formula	space group	case	method	remark	result	experimental value
Y₂Ni₄GeAs₃	P4̄m2	neutral Ni-on-As antisite defect (Ni(As)) (4-fold site), 30-atom host supercell, chemical potentials taken from the elemental phases	DFT (PBEsol)	-	defect formation enthalpy ΔH_f 0.55 eV	-
Ga₃Al₂BAs₆	P1	Hg on the Al site (Hg(Al)) (site 1 of 2), 1 out of 4	HSE06 hybrid DFT	-	ΔE_sub 2.26 eV	-
Sr4Mg4GaSn3	Pm	-	DFT (PBEsol)	-	average volume per atom 28.2 Å^3/atom	-
In2GaAl3As6	P3m1	neutral As interstitial, 36-atom cell, from the pure elements	DFT (PBEsol)	-	defect formation enthalpy ΔH_f 2.62 eV	-
TcF₂Cl₂	Cmmm	neutral vacancy on the Cl sublattice (V(Cl)), 30-atom host supercell, chemical potentials taken from the elemental phases	r²SCAN+rVV10	-	defect formation enthalpy ΔH_f 2.92 eV	-
As₂Se₃ (arsenic triselenide)	Pnma	-	HSE06+D3	-	average volume per atom 24.7 Å^3/atom	As2Se3 (P21/c): volume = 25.62 Å³/atom (diffraction)
(010) Ag₂GeTe₃ surface	Cc	6.7 Å slab	HSE06 hybrid DFT	-	surface energy σ 0.26 J m⁻²	-
Sc3Ga	Pm-3m	(311) surface, 7.8 Å film	r²SCAN+SOC	-	work function Φ 3.36 eV	-
Ru₂GaB	P2₁/m	Si on the Ga site (Si(Ga)), 1 out of 8	r2SCAN meta-GGA	-	ΔE_sub -0.38 eV	-
La₆In₂N	Fm3̄m	-	DFT (PBEsol)	-	incompressibility 42 GPa	-
(001) GeSiO₄ surface	P4̄2₁m	16.8 Å slab	r2SCAN meta-GGA	-	VBM depth below vacuum 6.63 eV	-
(101̄0) Eu₂PBr surface	R3̄m	4.9 Å slab	HSE06 hybrid DFT	doubtful: it includes the strain energy of another functional's geometry	surface energy σ 0.65 J m⁻²	-
Ga₄SeSTe₄	Cm	-	r2SCAN meta-GGA	-	calculated energy band gap 1.66 eV	-
(110) ScAuAg surface	I4mm	9.9 Å slab	TM	-	work function Φ 4.17 eV	-
Ta₃WIr₄	Pmmm	Pt on the Ir site (Pt(Ir)) (next to 4 Ir, 6 Ta and 2 W), 1 out of 16	DFT (PBEsol)	-	density of electronic states g(E) within roughly 0.4 eV on either side of the Fermi level 0.633 states/eV per atom	-
HfNb2AlC2	P63/mmc	Cr substituting for Nb, 25% Cr	PBEsol+SOC	-	density of electronic states g(E) within roughly 0.4 eV on either side of the Fermi level 0.424 states/eV per atom; total spin magnetic moment of the cell 1.787 μB; largest atomic spin magnetic moment 1.794 μB; maximum absolute local orbital moment 0.010 μB	-
Rb₂AsP₂	Fmmm	-	r2SCAN meta-GGA	-	calculated largest E_g near the Fermi energy 0.881 eV; calculated ε(lowest unoccupied) − ε(highest occupied) 0.881 eV	-
ScCoGa3	Pm-3m	neutral Sc-on-Ga antisite (14-fold site), 30-atom cell, from the pure elements	r²SCAN-L	doubtful: it includes the strain energy of another functional's geometry	defect formation enthalpy ΔH_f -0.36 eV	-
La₂Co₂B₃C	P1	-	DFT (PBEsol)	-	energy of mixing ΔE_mix (reference states: LaCoC₂ and LaCoB₂, both in space group Cc) 2.821 meV/atom	-
(112̄0) CsRbCd₂P₂ surface	P3̄m1	6.6 Å slab	PET-MAD-S 1.6 (machine-learned potential)	-	surface energy σ 0.48 J m⁻²	-
Ti₂Ag	I4/mmm	Al on the Ti site (Al(Ti)), 1 out of 18	PET-OMat-S (machine-learned potential)	-	ΔE_sub -0.41 eV	-
cubic inverse perovskite Ca₃SiO	-	-	r2SCAN meta-GGA	-	average volume per atom 20.9 Å^3/atom	Ca3SiO (Pnma): volume = 20.98 Å³/atom (diffraction)
(010) KNa₂P surface	Pmmn	9.6 Å slab	DFT (PBEsol)	-	E_vac − E_CBM 2.22 eV	-
Cs₃RbTeSSe₄	Cm	-	WC	doubtful: it includes the strain energy of another functional's geometry	enthalpy of formation -0.81 eV atom⁻¹	-
Mn₃Fe₆Pt₂Pd	Pmm2	Ir on the Pt site (Ir(Pt)) (next to 6 Fe, 6 Mn, 1 Pd and 1 Pt), 1 out of 4	DFT (PBEsol)	-	density of electronic states g(E) within roughly 0.4 eV on either side of the Fermi level 1.013 states/eV per atom; spin polarisation of the electronic states near the Fermi level 3.37 %; total spin magnetic moment of the cell 49.68 μB; largest atomic spin magnetic moment 3.011 μB	-
V₄NiGaC₂	P6̄m2	Sn on the Ga site (Sn(Ga)), 1 out of 4	DFT-LDA	-	density of electronic states g(E) within roughly 0.4 eV on either side of the Fermi level 0.639 states/eV per atom	-
Ta2Pt2SiGe	Pm	-	MACE-MPA-0 (machine-learned potential)	-	isotropic shear modulus μ (Hill approximation) 49.82 GPa; Young's modulus (Voigt–Reuss–Hill average) 135.4 GPa; energy of mixing ΔE_mix (reference states: TaPtGe and TaPtSi, both in space group P21/m) 8.922 meV/atom; Hill-averaged Poisson ratio 0.359; isotropic aggregate V_P 3.948 km/s; transverse sound velocity v_t of the polycrystalline aggregate 1.851 km/s	-
Mn₂FeNi	I4̄m2	-	DFT (PBEsol)	doubtful	minimum optical phonon frequency ω_min at the Γ point (imaginary modes negative) 207.7 1/cm	-
ScCu4P2	-	(11-20) film, about 8 Å thick (on the ordered crystal's own axes), with Co for the outermost Cu	DFT-LDA	-	net spin moment 0.27 Bohr magnetons per atom	-
BaPbCr2O8	I-4	-	WC	doubtful: it includes the strain energy of another functional's geometry	enthalpy of formation -2.11 eV atom⁻¹	-
Au₈Cu	I4/mmm	neutral Cu-on-Au antisite defect (Cu(Au)) (next to 10 Au and 2 Cu), supercell of 27 atoms, under copper-rich conditions	WC	doubtful: it includes the strain energy of another functional's geometry	defect formation enthalpy ΔH_f 0.12 eV	-
VNi₂Al₃	P4/mmm	-	r2SCAN meta-GGA	-	calculated energy band gap 0.00 eV	-